First-principles data

With DFT-r2SCAN, we obtain for Nb2Pt3 (P3m1) (pressurized to 12 GPa) a mean atomic volume of 16 Å^3/atom.

Calculations on Al4Zr2C5 (R-3m) (+1.5% equibiaxial strain in (10-10)) with MACE-MPA-0 (machine-learned potential) yield a mean atomic volume of 12 Å^3/atom. In experiments on unstrained Al4Zr2C5 (R3m), the volume is 11.86 Å³/atom (diffraction).

With HSE06+D3, we obtain for C2H4O2SSe (Pc) (-1% uniaxial strain along [010]) a mean atomic volume of 12 Å^3/atom. Measurements on unstrained C2H4O2SSe (Pc) find a volume of 11.87 Å³/atom (173 K, diffraction).

With r2SCAN+rVV10, we obtain for Ir7Ag (Fm-3m) a mean atomic volume of 14 Å^3/atom.

With N12, we obtain for BaPrAlO4 (Cmcm) a mean atomic volume of 13 Å^3/atom.

Calculations on FeSi-type PtAl with DFT-r2SCAN yield a mean atomic volume of 15 Å^3/atom.

With DFT-r2SCAN, we obtain for Y4AuAl3 (Pmm2) a mean atomic volume of 25 Å^3/atom.

Calculations on BaLaCuS2Se (Cmcm) with DFT-r2SCAN yield a mean atomic volume of 27 Å^3/atom.

Calculations on TaTi (P4/nmm) (+3% biaxial strain in the (100) plane) with SevenNet-l3i5 (machine-learned potential) yield a mean atomic volume of 18 Å^3/atom.

Calculations on Hf4TiMo (Amm2) (pressurized to 4 GPa) with PET-MAD-S 1.6 (machine-learned potential) yield a mean atomic volume of 20 Å^3/atom.

With vdW-DF3-opt2, we obtain for La2NiZnO6 (C2/m) a mean atomic volume of 12 Å^3/atom.

With DFT-PBEsol, we obtain for silver pyrosilicate (P2/c) (uniaxial strain ε = +3% along [010]) a mean atomic volume of 13 Å^3/atom. In the lab, unstrained Ag6Si2O7 (P2/c) shows a volume of 13.57 Å³/atom (diffraction).

Calculations on Hf3Ti2Se9Te (P3m1) (pressurized to 4.5 GPa) with r2SCAN+rVV10 yield a mean atomic volume of 22 Å^3/atom.

With DFT-HSE06, we obtain for LaNiO3 (R-3c) (+2.4% uniaxial strain along [1-100]) a mean atomic volume of 11 Å^3/atom. Experimentally, unstrained LaNiO3 (R-3c) has a volume of 11.25 Å³/atom (diffraction).

Calculations on Zr3ReAl3Si2 (P-62m) with rMS-RPBEl yield a mean atomic volume of 17 Å^3/atom.

With GFN1-xTB (tight binding), we obtain for Ge3Si6C5 (R3m) (pressurized to 2 GPa) (remark: doubtful: it relaxed to a cell whose proportions differ from the given one's by over 8%) a mean atomic volume of 14 Å^3/atom.

Calculations on WPt2Cd (P4/mmm) with DFT (LDA) yield a mean atomic volume of 16 Å^3/atom.

Calculations on Ag2HfSO6 (Fm-3m) with DFT-HSE06 yield a mean atomic volume of 10 Å^3/atom.

Calculations on HgZn2S2Se (P3m1) with MACE-MPA-0 (machine-learned potential) yield a mean atomic volume of 23 Å^3/atom.

With rVV10, we obtain for carbon dioxide (Pbcn) (pressurized to 3 GPa) a mean atomic volume of 12 Å^3/atom. Experiment gives CO2 (Pa-3) at ambient pressure a volume of 14.82 Å³/atom (150 K, diffraction).

Calculations on Ni8AgSn3 (P-6m2) with PET-OMat-S (machine-learned potential) yield a mean atomic volume of 14 Å^3/atom.

Calculations on Pd2BiTe (P-6m2) (uniaxial strain ε = +2.4% along [1-100]) with HISS yield a mean atomic volume of 22 Å^3/atom.

With GFN1-xTB (tight binding), we obtain for WMo3S7Te (Pm) (remark: doubtful: it relaxed to a cell whose proportions differ from the given one's by over 8%) a mean atomic volume of 18 Å^3/atom.

Calculations on MgZnCo4S8 (F-43m) (-1% equibiaxial strain in (111)) with DFT-HSE06 yield a mean atomic volume of 16 Å^3/atom.